Calculated properties

Al₂B₅N₇ (space group C2), phosphorus replacing nitrogen (P_N) (site 1 of 4), 14.3% P
functional: DD-r²SCANH
calculated width of the largest electronic gap close to EF: 4.576 eV
calculated energy separation between the highest filled and lowest empty states: 4.576 eV

Cd₃B₂O₆ (space group P1̄), neutral boron monovacancy (V_B) (site 1 of 2), 44-atom cell
functional: PBEsol+D3
remark: doubtful
calculated width of the largest electronic gap close to EF: 0.714 eV

HfY₂O₅ (space group C2/c), neutral yttrium monovacancy (V_Y), 32-atom cell
functional: GGA-PBEsol
calculated width of the largest electronic gap close to EF: 3.895 eV
calculated energy separation between the highest filled and lowest empty states: 0.047 eV

Rb2CdSnTe4 (space group I-42m), neutral Cd vacancy, 32-atom cell
functional: SG4
calculated width of the largest electronic gap close to EF: 0.978 eV
calculated energy separation between the highest filled and lowest empty states: 0.000 eV

LaY5N6 (space group C2/m)
functional: r²SCAN
calculated width of the largest electronic gap close to EF: 0.593 eV
calculated energy separation between the highest filled and lowest empty states: 0.593 eV

InTlCu₂S₄ (space group I4̄), tin replacing thallium (Sn_Tl), 1 in 4
functional: r²SCAN50
calculated width of the largest electronic gap close to EF: 1.538 eV
calculated energy separation between the highest filled and lowest empty states: 0.000 eV

Al₃Ga₂N₅ (space group Imm2), tin replacing aluminum (Sn_Al) (site 2 of 2), 1 in 15
functional: BEEF-vdW
calculated width of the largest electronic gap close to EF: 2.765 eV
calculated energy separation between the highest filled and lowest empty states: 0.000 eV
experiment: Al0.6Ga0.4N (alloy, wurtzite, P63mc): band gap = 4.72 eV (film, 295 K, optical transmission)

Ga4AlP4As (space group I-4m2), neutral Ga interstitial, 50-atom cell
functional: HSE06
calculated width of the largest electronic gap close to EF: 1.512 eV
calculated energy separation between the highest filled and lowest empty states: 0.000 eV

TiBa₂O₄ (space group P2₁/c), iron replacing titanium (Fe_Ti), 1 in 4
functional: HSE06
calculated width of the largest electronic gap close to EF: 2.473 eV
calculated energy separation between the highest filled and lowest empty states: 2.473 eV
cell spin magnetic moment: 4 μB
largest on-site spin moment: 3.078 μB

Ga4Al2PAs5 (space group P1)
functional: r²SCAN
calculated width of the largest electronic gap close to EF: 1.438 eV
calculated energy separation between the highest filled and lowest empty states: 1.438 eV

SbSeCl, nitrogen replacing selenium (N_Se) in a sheet, 1 in 10
functional: GGA-PBEsol
calculated width of the largest electronic gap close to EF: 1.177 eV
calculated energy separation between the highest filled and lowest empty states: 0.000 eV

BaBr₂F₈ (space group I4̄), oxygen replacing fluorine (O_F) (site 2 of 4), 1 in 32
functional: HSE06
calculated width of the largest electronic gap close to EF: 2.793 eV
calculated energy separation between the highest filled and lowest empty states: 2.612 eV
cell spin magnetic moment: 1 μB
largest on-site spin moment: 0.497 μB

Sc₂S₃ (space group C2/c), neutral scandium monovacancy (V_Sc) (site 1 of 2), 30-atom cell
functional: DD-RSH-CAM
calculated width of the largest electronic gap close to EF: 1.437 eV
calculated energy separation between the highest filled and lowest empty states: 0.000 eV
cell spin magnetic moment: 1 μB
largest on-site spin moment: 0.330 μB
experiment: undoped Sc2S3 (Fddd): band gap = 2.8 eV

B₂O₃-I
functional: r²SCAN
calculated width of the largest electronic gap close to EF: 7.365 eV
calculated energy separation between the highest filled and lowest empty states: 7.365 eV
experiment: band gap = 9.0 eV (α, hexagonal)

VOF₂ (space group Cc), iron replacing vanadium (Fe_V), 1 in 8
functional: HISS
remark: doubtful
calculated width of the largest electronic gap close to EF: 3.533 eV

4H-SiC, rhenium replacing silicon (Re_Si) (site 1 of 2), 1 in 16
functional: GGA-PBEsol
calculated width of the largest electronic gap close to EF: 1.282 eV
calculated energy separation between the highest filled and lowest empty states: 0.000 eV
experiment: undoped SiC (4H, P63mc): band gap = 3.2 eV (indirect)